crystal  symmetry  theory  result  observed
trigonal RbFeMo2O8 (rubidium iron molybdate)  P-3m1  AM05  lattice constant a 5.709 Å; lattice constant c 7.719 Å  a = 5.69, c = 7.48 Å
Al2W3O12  Pbcn  r2SCAN0  lattice constant a 12.557 Å; lattice constant b 9.026 Å; lattice constant c 9.111 Å  -